DFT results

According to HSEsol, ordered W0.5Mo0.5SSe (P3m1) has a calculated direct gap E_g,dir of 1.957 eV. Experiment gives W0.5Mo0.5SSe (alloy, P63/mmc) an optical gap of 1.74 eV (nanostructure, UV-Vis absorbance). According to LDA, ordered Ba0.5Sr0.5Ga2Te4 (C2) (-0.75% uniaxial strain along [001]) (remark: doubtful: the gap is so narrow that the bands may be crossed or inverted) has a calculated direct gap E_g,dir of 0.495 eV. At the HSE06@PBE level, lutetium niobate (Cmmm) shows a calculated direct gap E_g,dir of 4.339 eV. At the PBE level, Nb2O10SbV (Pm) shows a calculated direct gap E_g,dir of 1.191 eV. At the HSE06@PBE level, Pt2S3Tl (P-3m1) (-1.5% biaxial strain in the (0001) plane) shows a calculated direct gap E_g,dir of 1.806 eV. At the GW (G0W0@LDA) level, zinc-blende GaN (F-43m) shows a calculated direct gap E_g,dir of 3.049 eV. Experimentally, it has a band gap of 3.27 eV (zincblende, direct). At the GW (G0W0@PBE) level, BaCdF4 (P4/mmm) shows a calculated direct gap E_g,dir of 6.566 eV. At the HSE06@PBE level, ordered In0.5Al0.5N (P3m1) (+1% uniaxial strain along [0001]) shows a calculated direct gap E_g,dir of 1.825 eV. Experiment gives In0.5Al0.5N (alloy, wurtzite, P63mc) an optical gap of 2.56 eV (film, sputtered on sapphire, degenerate n-type 10^20-10^21 cm-3, Burstein-Moss shifted). According to HSE06@PBE, a 2D sheet of BiSb3Se2Te4 has a calculated direct gap E_g,dir of 1.328 eV. According to HSE06@PBE, BaCdFP (P4/nmm) has a calculated direct gap E_g,dir of 1.868 eV. According to r²SCAN+rVV10, ordered W0.5Mo0.5S0.5Se1.5 (P3m1) (+1.6% uniaxial strain along [11-20]) has a calculated direct gap E_g,dir of 1.301 eV. At the mBJ level, BaPbTiSnO6 (F-43m) shows a calculated direct gap E_g,dir of 3.163 eV. According to r2SCAN, ordered InP0.5As0.5 (P3m1) has a calculated direct gap E_g,dir of 0.319 eV. At the HSE06@PBE level, BiSbSeTe2 (R3m) (remark: doubtful: the gap is so narrow that the bands may be crossed or inverted) shows a calculated direct gap E_g,dir of 0.020 eV. At the HSE06@PBE level, ordered RbTa0.5Nb0.5O3 (Pmm2) (at 10 GPa) shows a calculated direct gap E_g,dir of 3.826 eV. At the HSE06 level, ordered Zr0.25Ti0.75O2 (C222) shows a calculated direct gap E_g,dir of 3.680 eV. At the PBEsol level, InGa2P2As (Imm2) (+1.2% uniaxial strain along [100]) shows a calculated direct gap E_g,dir of 0.697 eV. At the PBEsol level, lithium gallium selenide (I-42d) shows a calculated direct gap E_g,dir of 2.118 eV. Experiment gives it a band gap of 3.4 eV (powder, optical band gap). According to r2SCAN, Ge3S2Te (P-3m1) has a calculated direct gap E_g,dir of 0.221 eV. According to RPBE+D3, In2O3 (R3m) has a calculated direct gap E_g,dir of 0.800 eV. Experimentally, In2O3 (bixbyite, Ia-3) has an optical gap of 3.71 eV. According to HSE06, ordered AlSe0.75S0.25 (P3m1) has a calculated direct gap E_g,dir of 3.022 eV. At the HSE06 level, a sheet of In2GaAlSe6 (+6% biaxial strain in its plane) shows a calculated direct gap E_g,dir of 1.931 eV. At the LDA level, anatase (titanium dioxide) (+1.5% biaxial strain in the (001) plane, other dimensions held) shows a calculated direct gap E_g,dir of 2.239 eV. Experiment gives unstrained TiO2 (anatase, I41/amd) a smallest direct gap of 3.98 eV (experiment quoted from earlier work). At the PBE level, La2NCl3 (Ibam) (+1% biaxial strain in the (001) plane) shows a calculated direct gap E_g,dir of 3.415 eV.